Simulation summary

A neutral Ge vacancy defect in GeSi2N4 (Cc) (28-atom cell, from the pure elements) was studied in MACE-MPA-0 (machine-learned potential), where its formation energy equals 8.39 eV.
A neutral Se-on-Te antisite defect (site 2 of 2) in ordered Sb2S0.5Se1.5Te (P1) (30-atom cell) was studied in rev-vdW-DF2, where its mean outward relaxation of the nearest neighbours around the defect equals -0.025 Å and its largest displacement magnitude among host-lattice atoms equals 0.043 Å.
A (001) slab of LiAlO2 (lithium aluminum oxide) (P4_12_12) (6.3 Å film) was studied in HSE06@PBE, where its electron affinity (EA) equals 2.20 eV.
A Mg substitutional on Si in Si4Ge3C (P-43m) (1 in 16) was studied in AM05, where its mean density of states in a window of roughly ±0.4 eV centred on E_F equals 0.198 states/eV per atom.
Within LDA, a Ba substitutional on K in KRb2Au3Sb2 (potassium rubidium gold antimonide) (R-3m) (1 in 4) is found to have a calculated maximum bandgap in the neighbourhood of the Fermi energy of 0.673 eV and a calculated gap between the highest occupied and lowest unoccupied levels of 0.000 eV.
WMo2ReS8 (tungsten molybdenum rhenium sulfide) (Pmm2) was studied in vdW-DF-C09, where its mean density of states in a window of roughly ±0.4 eV centred on E_F equals 0.235 states/eV per atom.
A Mo substitutional on W in IrWO5 (iridium tungsten oxide) (Amm2) (1 in 4) was studied in PBE, where its substitutional energy equals 0.63 eV.
Within PBE, ordered Ga0.4Al0.6As0.4P0.6 (Cm) is found to have an atomic volume of 21.9 Å³ per atom.
A Mg substitutional on Na (site 1 of 3) in ordered NaCl0.75Br0.25 (Immm) (under -0.75% of biaxial strain in the (100) plane, 25% Mg) was studied in PBE, where its lattice parameter a equals 5.738 Å, its unit-cell parameter b equals 6.060 Å, its c equals 11.45 Å, its avg. dopant–NN distance (6 neighbors) equals 2.933 Å and its per-atom volume change ΔV/V_0 equals 3.867 %.
A two-dimensional (2D) nanosheet of NbZrS2Te2 (P2/m) (1 layer) was studied in r2SCAN+D3(BJ), where its vacuum work function equals 4.86 eV.
Within SevenNet-0 (machine-learned potential), the ordered Hf0.5Ti0.5N (11-20) surface (P-6m2) (7.6 Å film) is found to have a surface energy γ of 2.27 J/m².
As substituting for Se in ZrSn2S5Se (P3m1) (1 in 4) was studied in r2SCAN+D3(BJ)-ATM (remark: doubtful: the moment doesn't fit the electron count, so bands are partly filled on this k-mesh), where its total spin magnetic moment of the cell equals 0.778 μ_B and its maximum site-projected spin moment equals 0.239 μ_B.
An Ag substitutional on Au in AuInSn2 intermetallic (P4mm) (12.5% Ag) was studied in RPBE (remark: doubtful), where its mean density of states in a window of roughly ±0.4 eV centred on E_F equals 0.366 states/eV per atom.
Within HSE06@PBE, a C substitutional on N (site 1 of 8) in ordered Ge1.5Si1.5N4 (Cc) (1 in 16) (remark: doubtful) is found to have a calculated maximum bandgap in the neighbourhood of the Fermi energy of 2.286 eV.
ZrTiAs2 (P-6m2) was studied in WC, where its mean density of states in a window of roughly ±0.4 eV centred on E_F equals 0.426 states/eV per atom.
Within HSE06, CaTe2 (calcium telluride) (Pa-3) is found to have a calculated maximum bandgap in the neighbourhood of the Fermi energy of 2.684 eV and a calculated gap between the highest occupied and lowest unoccupied levels of 2.684 eV.
Within vdW-DF-C09, spinel Hf3N4 (remark: doubtful: it includes the strain energy of another functional's geometry) is found to have a heat of formation of -2.09 eV per atom.
The neutral Si self-interstitial in ordered PdPtGe0.5Si1.5 (Pm) (32-atom cell) was studied in r²SCAN, where its mean density of states in a window of roughly ±0.4 eV centred on E_F equals 0.267 states/eV per atom.
Within WC, a two-dimensional (2D) nanosheet of GeS is found to have an ionization potential (IP) of 4.68 eV.
Within HSE06, ordered HfS0.5Se1.5 (P3m1) is found to have a calculated maximum bandgap in the neighbourhood of the Fermi energy of 0.966 eV and a calculated gap between the highest occupied and lowest unoccupied levels of 0.966 eV. Experimentally, HfS0.5Se1.5 (alloy, P-3m1) has a band gap of 1.35 eV (300 K, optical absorption edge).
A neutral Rh vacancy defect in MnRh2O4 (manganese rhodium oxide) (Fd-3m) (28-atom cell) was studied in PBEsol (remark: doubtful), where its total spin magnetic moment of the cell equals 0.015 μ_B and its maximum site-projected spin moment equals 4.014 μ_B.
the ordered Ta0.5Nb0.5N (100) surface (Imm2) (7.2 Å film) was studied in LDA, where its vacuum work function equals 4.73 eV.
the hexagonal Gd2O3 (0001) surface (P-3m1) (11.9 Å film) was studied in PBE, where its ionization potential (IP) equals 5.87 eV.
A neutral O vacancy (next to 1 Al and 1 Ta) in Sr3Al3Si2TaO14 (P321) (46-atom cell) was studied in HSE06@PBE (remark: doubtful), where its calculated maximum bandgap in the neighbourhood of the Fermi energy equals 3.276 eV.
A neutral In vacancy (site 2 of 2) in In2AlSb3 (P3m1) (24-atom cell, from the pure elements) was studied in PBEsol (remark: doubtful), where its formation energy equals 2.02 eV.
Within PET-OMat-S (machine-learned potential), a (100) slab of Ag2CuAl intermetallic (I-4m2) (3.8 Å film) is found to have a surface energy γ of 1.00 J/m².
Within HSE06, Zn3STe2 (P3m1) is found to have a calculated maximum bandgap in the neighbourhood of the Fermi energy of 1.412 eV and a calculated gap between the highest occupied and lowest unoccupied levels of 1.412 eV.
A (100) slab of TaVP2 (tantalum vanadium phosphide) (Imm2) (4.9 Å film) was studied in vdW-DF (remark: doubtful: it includes the strain energy of another functional's geometry), where its surface energy γ equals 2.59 J/m².
Y3GaO6 (yttrium gallium oxide) (R3) was studied in PBE (remark: doubtful), where its reciprocal of the direction-averaged inverse hole effective mass equals 2.730 m_0.
GaAl2As3 (Imm2) was studied in PBE, where its atomic volume equals 23.6 Å³ per atom.
A Sb substitutional on Sn (site 1 of 4) in Sn2Si5 (tin silicide) (R3m) (1 in 12) was studied in rVV10, where its mean density of states in a window of roughly ±0.4 eV centred on E_F equals 0.177 states/eV per atom.
Within PBEsol, the epsilon-FeSi-type NiSi (001) surface (11.2 Å film) is found to have a mean density of states in a window of roughly ±0.2 eV centred on E_F of 0.347 states/eV per atom.